Calculated properties

Au1 Pt1 Ru1 V1 (Pmmm, orthorhombic), -1.5% (100) biaxial strain | SOGGA | net magnetization 0.1 Bohr magnetons per atom
Co2 Fe1 Mn3 Ni2 (C222, orthorhombic) | r2SCAN (remark: doubtful: it relaxed to a cell whose proportions differ from the given one's by over 8%) | net magnetization 2.3 Bohr magnetons per atom
SrCaIr2Fe2Ge4 (C222) | HSE06 | net magnetization 0.7 Bohr magnetons per atom
Co1 Li2 O2 S2 Sr2 (I4/mmm, tetragonal) | OFR2 | net magnetization 0.2 Bohr magnetons per atom
Co1 Ni4 Pd1 (Cmmm, orthorhombic), +2.25% (001) biaxial strain | HISS (remark: doubtful: the cell isn't fully relaxed) | net magnetization 1.0 Bohr magnetons per atom
RhCo3Pt2 (P2/m) | PBEsol | net magnetization 1.1 Bohr magnetons per atom
spinel Ni2GeO4, +2% (001) biaxial strain | HSE06 | net magnetization 0.6 Bohr magnetons per atom
Cl6 Cs1 Mo1 Na1 (P312, trigonal), +2.4% (0001) biaxial strain | r²SCAN+rVV10 | net magnetization 0.2 Bohr magnetons per atom
Cr1 Ga1 (Cmcm, orthorhombic) | PBEsol | net magnetization 0.4 Bohr magnetons per atom
Ag1 Co2 Nb1 Ni2 (Imm2, orthorhombic) | BEEF-vdW | net magnetization 0.3 Bohr magnetons per atom
Ga1 O3 V1 (R-3, rhombohedral) | AM05 | net magnetization 0.4 Bohr magnetons per atom
Fe3Ga (Immm) | r2SCAN | net magnetization 1.9 Bohr magnetons per atom
O8 Sn3 V1 (Immm, orthorhombic) | r2SCAN | net magnetization 0.1 Bohr magnetons per atom
Ag1 Al1 Co1 Ni1 (Pmm2, orthorhombic) | r²SCAN+rVV10 | net magnetization 0.5 Bohr magnetons per atom
MnFe2Si (Fm-3m), +1.2% shear strain between [110] and [001] | optB86b-vdW | net magnetization 0.8 Bohr magnetons per atom [measured: unstrained MnFe2Si (Fm-3m): saturation moment per atom = 0.65 μB (magnetization)]
Ga2 Mn1 Ti1 (P4/mmm, tetragonal) | LDA | net magnetization 0.6 Bohr magnetons per atom
TiCo7 (Fm-3m), on the lattice of TiRh7 | BLYP (remark: doubtful) | net magnetization 1.3 Bohr magnetons per atom
Co2 Ge2 La1 (I4/mmm, tetragonal), at the lattice parameters of LaAu2Ge2 | mBEEF | net magnetization 0.6 Bohr magnetons per atom
Br3 Cl3 Rb2 V2 (Pm, monoclinic) | PBEsol (remark: not the ground state; doubtful: two programs disagree under PBEsol) | net magnetization 0.6 Bohr magnetons per atom
Cu1 Fe1 O6 Sr2 (R-3, rhombohedral), at the lattice parameters of Sr2FeAuO6 | r2SCAN | net magnetization 0.5 Bohr magnetons per atom
Br5 K2 Ni1 (I4mm, tetragonal) | LDA | net magnetization 0.1 Bohr magnetons per atom
Ba3 Ca1 Fe2 Se9 (P3m1, trigonal) | LDA (remark: not the ground state) | net magnetization 0.0 Bohr magnetons per atom
Cu2 Rh1 (P-62m, hexagonal) | LDA | net magnetization 0.0 Bohr magnetons per atom
O8 P2 Sr1 V1 (C2/m, monoclinic) | HSE06 | net magnetization 0.1 Bohr magnetons per atom
Ag1 In1 Mn1 Zn1 (P4mm, tetragonal) | LDA (remark: doubtful: it relaxed to a cell whose proportions differ from the given one's by over 8%) | net magnetization 0.6 Bohr magnetons per atom
Be1 Mn3 Te4 (Cm, monoclinic) | HSE06 | net magnetization 0.0 Bohr magnetons per atom
MgMoF6 (R-3) | HSE06 | net magnetization 0.2 Bohr magnetons per atom
Al1 Ni2 Pd1 (P4/mmm, tetragonal), external pressure of 5 GPa | revTPSS | net magnetization 0.2 Bohr magnetons per atom
monoclinic wolframite-type CuWO4 | HSE06 (remark: not the ground state) | net magnetization 0.2 Bohr magnetons per atom
O2 S1 Sm2 (P-3m1, trigonal) | HSE06 | net magnetization 2.0 Bohr magnetons per atom
S3 Te1 V1 W1 (P3m1, trigonal) | r2SCAN | net magnetization 0.2 Bohr magnetons per atom
Fe2 Ge4 Ir1 Ru1 Sr2 (C222, orthorhombic) | optB88-vdW | net magnetization 0.2 Bohr magnetons per atom